Computed values

- Ag₂AlBS₄ (space group I4̄, tetragonal): PET-OMat-S (machine-learned potential) (remark: without LO-TO splitting) top optical phonon 590 cm⁻¹
- S (sulfur) (space group P3₂21, trigonal), +2.4% shear strain between [1-100] and [11-20]: LDA (remark: without LO-TO splitting) top optical phonon 500 cm⁻¹ [expt.: unstrained S (orthorhombic (rhombic), Fddd): highest zone-centre phonon 473 cm⁻¹ (polycrystal, 300 K, Raman-active Ag internal mode, Raman scattering)]
- BN (boron nitride) (space group Fmm2, orthorhombic), -2% biaxial strain in the (010) plane: rev-vdW-DF2 (remark: without LO-TO splitting) top optical phonon 1456 cm⁻¹ [expt.: unstrained BN (hexagonal, AA' stacking, P63/mmc): highest zone-centre phonon 1367 cm⁻¹ (infrared spectroscopy)]
- TiSnS₂Se₂ (space group Pm, monoclinic): rVV10 (remark: without LO-TO splitting) top optical phonon 321 cm⁻¹
- Pb3Zn2SeTe4 (space group R3m): PET-OMAD-S (machine-learned potential) (remark: without LO-TO splitting) top optical phonon 140 cm⁻¹
- Pb₄CaTe₅ (space group I4/mmm, tetragonal): HSE06 (remark: without LO-TO splitting) top optical phonon 163 cm⁻¹
- TiGeO₄ (space group I4₁/a, tetragonal): SevenNet-0 (machine-learned potential) (remark: without LO-TO splitting) top optical phonon 738 cm⁻¹
- Y2MoO6 (space group I-42m): PET-OMat-S (machine-learned potential) (remark: without LO-TO splitting) top optical phonon 880 cm⁻¹
- Hf₃Pt₂SSe₉ (space group P3m1, trigonal): rVV10 (remark: without LO-TO splitting) top optical phonon 283 cm⁻¹
- In5As3SO2 (space group Pmm2), +1.6% uniaxial strain along [100], other dimensions held: r²SCAN (remark: without LO-TO splitting) top optical phonon 506 cm⁻¹
- InB4NAs4 (space group R3m), +1.2% biaxial strain in the (10-10) plane: GGA-PBEsol (remark: without LO-TO splitting) top optical phonon 911 cm⁻¹
- Pb₂MgS₃ (space group P3̄m1, trigonal): rev-vdW-DF2 (remark: without LO-TO splitting) top optical phonon 281 cm⁻¹
- CuAgB2S4 (space group I-4), +1.2% biaxial strain in the (100) plane: GGA-PBEsol (remark: without LO-TO splitting) top optical phonon 641 cm⁻¹
- ordered Ga₀.₇₅Al₀.₂₅N (space group R3m, rhombohedral), -1.6% uniaxial strain along [11-20]: GGA-PBEsol (remark: without LO-TO splitting) top optical phonon 768 cm⁻¹
- ordered Hg₀.₅Cd₀.₅S₀.₅Se₀.₅ (space group P6₃mc, hexagonal), on the lattice of HgZnSSe: GGA-PBEsol (remark: without LO-TO splitting) top optical phonon 322 cm⁻¹
- ordered RbKSe₀.₅S₀.₅ (space group Pmn2₁, orthorhombic), -1% biaxial strain in the (010) plane: r²SCAN (remark: without LO-TO splitting) top optical phonon 193 cm⁻¹